DFT results

According to r²SCAN, Ti3Ru5Ge2 in R-3m has a volume of 13.9 Å³ per atom.
At the r²SCAN level, AlIrLa in No. 62 shows a magnetic moment of 0.00 μB per atom.
At the VASP (PBEsol) level, the Ni Σ5(310) STGB with B–Hf co-segregation shows a boundary energy of -1.15 J/m², a segregation energy of -1.53 eV per solute and an embrittling potency of -0.679 eV per solute.
According to r²SCAN, Heusler Co2MnSi in Fm-3m has a volume of 10.9 Å³ per atom. As measured, it has a volume of 11.09 Å³/atom (diffraction).
According to our DFT code (PBE), AlSb on Ge5Sn3 at −1.2% strain, anion first (remark: positive if it keeps its carrier in the second material) has a valence band offset of 0.232 eV and a conduction band offset of 1.48 eV.
At the GGA-PBEsol level, AlAs (thickness 0.7 um, dopant conc. 5E+15 cm-3) shows an energy above the binaries of 0.0 meV per atom.
According to GGA-PBE, the (001) surface of CsIrSi in P4/nmm has a surface energy of 0.04 J/m².
At the r²SCAN level, Ir2NiRh in No. 99 shows a formation energy of 0.02 eV per atom.
According to r²SCAN, AlCu2 in No. 189 has a volume of 12.4 Å³ per atom.
At the r²SCAN level, InPtSc in No. 189 shows a formation energy of -1.03 eV per atom.
At the DFT code (PBEsol) level, Si: silicon with 1 O and 2 H added, and 1 Si removed, structure c5d6b1 shows an energy from the start of -1.26 eV.
At the GGA-PBE level, cubic Laves phase Os2Th shows a calculated band gap of 0.00 eV.